DFT results

Task: estimate the hybrid DFT (HSE06) result for monoclinic copper germanium selenide in Cc, monoclinic.
Answer: theoretical lowest direct bandgap 0.46 eV and theoretical band gap with SOC 0.41 eV
Experimentally, it has a band gap of 0.81 eV (300 K, optical absorption edge).

Task: estimate the hybrid DFT (HSE06) result for orthorhombic Ca3Al4O9 in Cmm2, orthorhombic.
Answer: theoretical lowest direct bandgap 5.73 eV, mass per unit volume 3.07 g cm⁻³ and E_hull (compound itself excluded from the hull) 11 meV atom⁻¹